DFT results

When orthorhombic W$_{2}$N (ditungsten nitride) (space group Pmmn) is calculated with mBEEF, the density of states within about 0.2 eV of the Fermi energy is 0.301 states/eV per atom.

We ran TM on cubic Sr$_{2}$HfAlO$_{6}$ (space group Fm-3m) and found that its density of states within about 0.2 eV of the Fermi energy is 0.457 states/eV per atom.

We ran HSE on L12 Fe$_{3}$Ge ((001) biaxial strain, ε = +1.6%) and found that its density of states within about 0.2 eV of the Fermi energy is 0.351 states/eV per atom, its electron spin polarization in an energy window around E$_{F}$ is -29.96 %, its max. atomic spin moment m$_{s}$ is 3.029 μ_B, its ΔE vs. the undeformed cell is 2.592 meV per atom and its mean biaxial stress (tension positive) is 2.145 GPa. In experiments on unstrained Fe3Ge (Pm-3m), the ordered moment is 2.2 μB (for Fe, magnetization and Mossbauer spectroscopy).

We ran r²SCAN on HfNb2C2N (space group P3m1) and found that its density of states within about 0.2 eV of the Fermi energy is 0.298 states/eV per atom, its orientationally averaged unscreened plasma frequency is 5.778 eV, its ω$_{p}$ (basal plane) is 6.364 eV, its Drude ħω_p (c-axis component) is 4.379 eV, its ρ × λ (directional average) is 10.73 10⁻¹⁶ Ω m² and its (ρλ)_ab is 9.050 10⁻¹⁶ Ω m².

When infinite-layer LaNiO$_{2}$ ((100) biaxial strain, ε = -3%) is calculated with LDA (VWN), the density of states within about 0.2 eV of the Fermi energy is 0.310 states/eV per atom, the avg. Fermi velocity v$_{F}$ is 4.830 10⁵ m/s and the max. atomic spin moment m$_{s}$ is 0.000 μ_B.

We ran HSE on tetragonal ZrAlSe (space group P4/nmm) (constrained to the ZrGaSe lattice) and found that its density of states within about 0.2 eV of the Fermi energy is 0.284 states/eV per atom.

We ran HSE on hexagonal PtPd (space group P6$_{3}$/mmc) (constrained to the PtAu lattice) and found that its density of states within about 0.2 eV of the Fermi energy is 1.361 states/eV per atom and its avg. Fermi velocity v$_{F}$ is 3.803 10⁵ m/s.

When monoclinic HfNb (space group P2$_{1}$/m) is calculated with r²SCAN, the density of states within about 0.2 eV of the Fermi energy is 1.275 states/eV per atom, the avg. Fermi velocity v$_{F}$ is 2.953 10⁵ m/s, the orientationally averaged unscreened plasma frequency is 4.787 eV and the ρ × λ (directional average) is 8.381 10⁻¹⁶ Ω m².

We ran GGA-PBEsol on rhombohedral Ti$_{2}$Mn$_{2}$Ru (space group R-3m) and found that its density of states within about 0.2 eV of the Fermi energy is 1.302 states/eV per atom, its electron spin polarization in an energy window around E$_{F}$ is 25.38 %, its polycrystalline shear modulus in the Voigt-Reuss-Hill approximation is 54.65 GPa, its modulus of elasticity (Hill average) is 150.6 GPa, its C$_{11}$ is 264.1 GPa and its C$_{12}$ is 172.7 GPa.

When monoclinic Ir$_{2}$PtCuAl$_{2}$ (space group C2) is calculated with r²SCAN, the density of states within about 0.2 eV of the Fermi energy is 0.451 states/eV per atom, the orientationally averaged unscreened plasma frequency is 5.711 eV and the ρ × λ (directional average) is 9.992 10⁻¹⁶ Ω m².

We ran r²SCAN on monoclinic Ca$_{6}$Al$_{2}$C (space group C2/m) and found that its density of states within about 0.2 eV of the Fermi energy is 1.093 states/eV per atom.

We ran r²SCAN-L on tetragonal ScNbMoGa (space group P4mm) ((110) biaxial strain, ε = +1%) and found that its density of states within about 0.2 eV of the Fermi energy is 0.711 states/eV per atom, its avg. Fermi velocity v$_{F}$ is 3.142 10⁵ m/s, its ΔE vs. the undeformed cell is 2.200 meV per atom and its mean biaxial stress (tension positive) is 1.822 GPa.

When trigonal MgZnInSn (space group P3m1) is calculated with GGA-PBEsol, the density of states within about 0.2 eV of the Fermi energy is 0.406 states/eV per atom, the avg. Fermi velocity v$_{F}$ is 8.763 10⁵ m/s, the polycrystalline shear modulus in the Voigt-Reuss-Hill approximation is 13.73 GPa, the modulus of elasticity (Hill average) is 37.37 GPa, the C$_{11}$ is 66.22 GPa and the C$_{12}$ is 39.05 GPa.

We ran LDA (VWN) on tetragonal Ru$_{2}$CuAl (space group P4mm) (constrained to the Ag$_{2}$CuAl lattice) and found that its density of states within about 0.2 eV of the Fermi energy is 0.632 states/eV per atom and its avg. Fermi velocity v$_{F}$ is 1.893 10⁵ m/s.

When cubic Ca$_{3}$AlO (space group Pm-3m) is calculated with LDA, the density of states within about 0.2 eV of the Fermi energy is 0.775 states/eV per atom.

When hexagonal LaAu$_{4}$Sn (space group P6/mmm) is calculated with HSEsol (remark: doubtful: the k-mesh, or the interpolation on it, may be too coarse), the density of states within about 0.2 eV of the Fermi energy is 0.409 states/eV per atom.

When trigonal Ru$_{2}$NiAl$_{3}$ (space group P-3m1) (pressurized to 7.5 GPa) is calculated with GGA-PBEsol, the density of states within about 0.2 eV of the Fermi energy is 0.223 states/eV per atom.

When ScTiCo4Al2 (space group P4/mmm) is calculated with r²SCAN+SOC, the density of states within about 0.2 eV of the Fermi energy is 0.416 states/eV per atom, the max. atomic spin moment m$_{s}$ is 0.517 μ_B and the magnitude of the largest atomic orbital magnetic moment is 0.008 μ_B.

When CaRh3InGe (space group P-6m2) is calculated with HSE (remark: doubtful), the density of states within about 0.2 eV of the Fermi energy is 0.405 states/eV per atom.

When rhombohedral Ge$_{3}$Te$_{4}$ (space group R-3m) is calculated with N12 (remark: doubtful), the density of states within about 0.2 eV of the Fermi energy is 0.553 states/eV per atom.

We ran TPSS on cubic Ni$_{3}$In (space group Pm-3m) and found that its density of states within about 0.2 eV of the Fermi energy is 0.889 states/eV per atom, its avg. Fermi velocity v$_{F}$ is 2.555 10⁵ m/s, its electron spin polarization in an energy window around E$_{F}$ is -57.11 % and its max. atomic spin moment m$_{s}$ is 0.268 μ_B.

When Ti4O (space group Pm-3m) (on the lattice of Zr4O) is calculated with TASK, the density of states within about 0.2 eV of the Fermi energy is 0.758 states/eV per atom.

When tetragonal Au$_{2}$In$_{2}$BiSb (space group P-4m2) ((001) biaxial strain, ε = +2%) is calculated with GGA-PBEsol, the density of states within about 0.2 eV of the Fermi energy is 0.359 states/eV per atom, the ΔE vs. the undeformed cell is 6.265 meV per atom and the mean biaxial stress (tension positive) is 1.966 GPa.

When rhombohedral HfSe$_{2}$ (hafnium diselenide) (space group R-3m) (constrained to the TiSe$_{2}$ lattice) is calculated with rVV10, the density of states within about 0.2 eV of the Fermi energy is 0.168 states/eV per atom and the avg. Fermi velocity v$_{F}$ is 4.681 10⁵ m/s.